DFT results

Q: What does r²SCAN+rVV10 give for trigonal CrNaTe2 [P-3m1, No. 164]?
A: The density-of-states mass of the electrons is 5.06 mₑ, the electron mass in the lightest direction is 0.61 mₑ, the electrons' distance to the next band at their edge is 0.59 eV, the density-of-states mass of the holes is 1.94 mₑ, the hole mass in the lightest direction is 0.55 mₑ and the holes' distance to the next band at their edge is 0.00 eV.

Task: estimate the phonons at Γ and the response to a field (r²SCAN+D4) result for monoclinic platinous iodide (PtI2) [P2_1/c, No. 14] (temperature: 300, carriers: electrons, doping: 19).
Answer: static permittivity, as AMSET was given it 8.0 and polar phonon's effective energy 12 meV

Q: What does time-dependent LDA give for epsilon-Hf3N2?
A: The main peak of electron energy loss by TDDFT is 20.8 eV.

Q: What does r²SCAN+U give for triclinic MoNiLi3O5 [P-1, No. 2]?
A: The density is 4.67 g/cm³ and the energy above competing phases is 37 meV/atom.

Task: estimate the r2SCAN result for trigonal PbGeTeO6 [P312, No. 149].
Answer: formation energy -1.44 eV/atom

Task: estimate the HSE06 result for orthorhombic AlZn4PS4 [Imm2, No. 44].
Answer: calculated least direct gap 3.20 eV

Task: estimate the PET-MAD result for ScNb4GaSi3 [P-1] (temperature: 1600).
Answer: mean linear thermal expansion from 300 K to 1600 K in dynamics under a universal potential 9.6 10⁻⁶/K and largest less least expansion among the cell's axes, from 300 K to 1600 K, in dynamics under a universal potential 1.3 10⁻⁶/K

Task: estimate the r2SCAN result for CaTi3Bi4 [Fmmm].
Answer: volume 24.4 Å³/atom

Q: What does r2SCAN give for tetragonal Pd2SrAs2 [I4/mmm, No. 139]?
A: The net magnetic moment is 0.00 μB/atom.

Task: estimate the rev-vdW-DF2 result for orthorhombic Be2MgBr6 [Pmm2, No. 25].
Answer: formation energy -1.14 eV/atom

Task: estimate the r2SCAN result for YCuCdP2 [P3m1].
Answer: density 5.46 g/cm³, energy above competing phases 14 meV/atom, cohesive energy 3.99 eV/atom and states at Fermi level 0.02 per eV per atom

Q: What does r2SCAN give for cubic BePdSi [F-43m, No. 216]?
A: The least plasma energy over polarisations is 8.89 eV, the share of sunlight that a flat surface absorbs is 13 %, the plasmonic quality −ε1/ε2 at 532 nm is 4.85, the reflectance at 532 nm is 89 %, the transmittance of daylight through a film 10 nm thick is 55 % and the contrast of the reflectance between polarisations at 532 nm is 0 points.

Task: estimate the PBEsol result for rhombohedral Pd3K2O4 [R-3m, No. 166].
Answer: density 4.83 g/cm³

Q: What does PBEsol give for cubic Co4Mg3Si4 [I-43m, No. 217]?
A: The formation energy is -0.42 eV/atom.

Q: What does PBEsol give for cubic Ba2Tl2O3 [I2_13, No. 199]?
A: The mean linear thermal expansion at 300 K in the full quasi-harmonic approximation by PBEsol is 27.5 10⁻⁶/K and the share of the other modes' expansion at 300 K that stiffening modes cancel, by PBEsol is 0.0 %.

Q: What does r2SCAN give for hexagonal AlLi4B6 [P-6m2, No. 187]?
A: The net magnetic moment is 0.00 μB/atom.

Task: estimate the DD-RSH-CAM with spin-orbit coupling result for triclinic SnCd3Se5 [P1, No. 1].
Answer: calculated excess of the least direct gap over the band gap by DD-RSH-CAM 0.00 eV

Task: estimate the the Bethe-Salpeter equation (on r²SCAN's bands) result for monoclinic RbAuSe2O8 [C2/m, No. 12].
Answer: total oscillator strength of the first bright exciton 0.13 per nm³, height of the lowest singlet exciton above the lowest triplet 353.3 meV, best-polarised oscillator strength of the first bright exciton 0.4 per nm³, binding energy of the lowest singlet exciton by the Bethe-Salpeter equation 1.782 eV and height of the first bright exciton above the lowest singlet 1200 meV

Q: What does r2SCAN give for Cs4Sn2Bi3As [Cm]?
A: The volume is 48.1 Å³/atom.

Q: What does HSE06 give for half-Heusler lithium zinc nitride?
A: The calculated band gap is 1.81 eV.
Experiment gives it a band gap of 1.98 eV (photoacoustic spectroscopy).

Task: estimate the r²SCAN+rVV10 result for tetragonal bismuth(III) oxychloride (remark: without LO-TO splitting).
Answer: highest zone-center phonon frequency 487 cm-1

Q: What does r²SCAN+rVV10 with independent particles and HSE06's gap give for monoclinic ZrHg3Se2Br6 [C2/c, No. 15]?
A: The absorption coefficient at 589 nm is 0.00 per μm.

Task: estimate the r2SCAN result for MgBC [P-6m2].
Answer: volume 8.7 Å³/atom

Q: What does r²SCAN+rVV10 give for tetragonal MgScH4 [P4/mmm, No. 123]?
A: The least plasma energy over polarisations is 3.70 eV, the share of sunlight that a flat surface absorbs is 54 %, the plasmonic quality −ε1/ε2 at 633 nm is 0.38 and the reflectance at 633 nm is 40 %.